Calculated properties

compound	symmetry	system	theory	remark	result
KBaPS4	Pnma	-	an estimate of Ce³⁺'s light (PBEsol ΔSCF and a learned potential's force constants)	-	estimated Stokes shift of Ce³⁺ 0.41 eV; estimated width of each of Ce³⁺'s two emission bands at 300 K 252 meV
Ti4SnO10	P-1	-	HSE06	-	volume 10.7 Å³/atom
LaSb3Se6 (001) surface	P21/m, #11	-	r2SCAN	-	ionization energy 5.74 eV
MnFe2Ga3	P4/mmm	-	r2SCAN	-	density 7.85 g/cm³; energy above competing phases 31 meV/atom; cohesive energy 3.64 eV/atom; states at Fermi level 0.41 per eV per atom
KBa2I5	P21/c	-	r2SCAN+rVV10	-	bulk modulus 17 GPa
Zr2CdN	Cmcm	-	r2SCAN	-	net magnetic moment 0.00 μB/atom
Nd8Cr7SbO24	P-1, #2	-	r2SCAN+U	-	volume 12.1 Å³/atom
CuGeAsS (112) surface	I212121, #24	-	r2SCAN	may be polar	surface energy 0.54 J/m2
TlAg16Ga7Al8S32	I-4	-	r2SCANh	-	density 4.40 g/cm³; energy above competing phases 4 meV/atom
Lu16Cu15MnO48	P1, #1	-	r2SCAN+U	-	volume 10.8 Å³/atom
AgBi3Ta12O36	P1, #1	-	r2SCAN	-	largest atomic moment 0.61 μB; magnetisation 0.00 T
SrNi4O8	R-3m	neutral Ni vacancy	r2SCAN+U	-	change of the net moment by a vacancy 0.00 μB
Cu3Ru4O12 (100) surface	Im-3, #204	-	r2SCAN	-	surface energy 1.41 J/m2
K4TeO5 (001) surface	P42/mnm, #136	-	r2SCAN	-	surface energy 0.53 J/m2
PbSi3Te4	Pm-3m, #221	-	r2SCAN+rVV10	-	bulk modulus 52 GPa
TbIrGa3 (102) surface	Pnma, #62	-	r2SCAN	-	surface energy 1.35 J/m2